DFT results

formula; symmetry; case; functional; remark; result; experiment
PbZn3Se2Te2; Cm; -1.2% biaxial strain in the (010) plane; LAK; -; calculated electronic band gap 1.44 eV; -
Na6Se2O8FCl; Fm-3m; on the lattice of Na6S2O8FCl; MS2; doubtful; harmonic mean of the directional hole effective masses 5.001 mₑ; -
PdNiSi; P-62m; -; DFT-PBEsol; -; density of electronic states g(E) within roughly 0.2 eV on either side of the Fermi level 0.233 states/eV per atom; -
HgCd7S6Se2; Cm; -; SevenNet-l3i5+D3(BJ) (machine-learned potential); -; "Hill shear modulus 12.25 GPa; VRH-averaged elastic modulus E 34.23 GPa"; -
Ca3SnTi2O9; Cmmm; -; MACE-MPA-0 (machine-learned potential); -; lowest optical-branch frequency at the BZ center (negative for an imaginary mode) -151.6 1/cm; -
Nb3AsP2; Cm; +1.5% biaxial strain in the (001) plane; DFT-PBEsol; -; V/N 16.3 Å³/atom; -
ordered Sn0.375Si0.625; P-43m; -; DFT (r2SCAN); -; calculated minimum direct band gap 0.807 eV; -
GeSiSb2O; Cc; -; DFT-PBEsol; -; E_form -0.38 eV per atom; -
aluminium monoselenide; -; free-standing 2D crystal; DFT-PBEsol; -; E_form -0.66 eV per atom; -
Ti3Nb3Al2C4; P3m1; -; PET-OMat-S (machine-learned potential); -; V/N 13.3 Å³/atom; -
molybdic oxide; Cmcm; at 1 GPa; rev-vdW-DF2; -; V/N 12.4 Å³/atom; MoO3 (Pnma) at ambient pressure: volume = 12.68 Å³/atom (293 K, diffraction)
La2FeCoO6; P-1; +4.5% uniaxial strain along [100]; PBE+U; -; maximum spin magnetic moment on a single atom 4.081 μ_B; -
Hf2ZrGeO8; P2/m; -1.5% biaxial strain in the (001) plane; DFT (r2SCAN); -; effective mass of electrons 0.56 mₑ; -
ordered PdGe0.5Si0.5; P4mm; -; DFT-PBE; doubtful; density of electronic states g(E) within roughly 0.2 eV on either side of the Fermi level 0.243 states/eV per atom; -
HfZrTa2Si4; Pm; -; DFT (LDA); -; average of the 7 shortest interatomic distances from the Ta site 2.636 angstrom; -
Ge3Si3N8; R3; -; GLLB-SC; doubtful; harmonic mean of the directional hole effective masses 1.448 mₑ; -
Ti3NbAl2C2; P-3m1; P-3m1 order with 17% unlike pairs; DFT-PBE; doubtful: it includes the strain energy of another functional's geometry; total energy with respect to the P3m1-ordered phase -0.149 meV atom⁻¹; -
InAlAsN; Pmm2; -1.5% biaxial strain in the (001) plane; DFT-PBE; -; V/N 18.5 Å³/atom; -
NiCu2Al; Cmmm; -; EAM (force field); doubtful: it relaxed to a cell whose proportions differ from the given one's by over 8%; K_0 75 GPa; -
HfPtS2Te2; -; free-standing 2D crystal, +2% uniaxial strain in its plane, at right angles to a shortest lattice vector; DFT-PBEsol; doubtful; WF 4.51 eV; -
Mg3As2; Pn-3m; -; DFT-PBE; -; "lowest optical-branch frequency at the BZ center (negative for an imaginary mode) -45.47 1/cm; Δn (n_e − n_o) 0.000"; -
aluminium nitride; P-6m2; -; DFT (LDA); -; V/N 11.2 Å³/atom; AlN (P63mc): volume = 10.43 Å³/atom (diffraction)
PZT 60/40; Cm; +1% uniaxial strain along [100]; DFT-PBEsol; -; "largest Pb–ligand distance in the first coordination shell 2.931 angstrom; avg. transverse strain ε_T -0.434 %"; -
BC8 carbon; -; -; DFT (r2SCAN); -; "longitudinal acoustic velocity (polycrystalline average) 17.67 km s⁻¹; shear sound speed (polycrystalline) 12.25 km s⁻¹; Debye temperature (elastic) 2234 K"; "C (cubic, Fd-3m): transverse speed of sound = 12.304 km/s (0 K); C (diamond, Fd-3m): longitudinal speed of sound = 18.3 km/s, Debye temperature = 2230 K"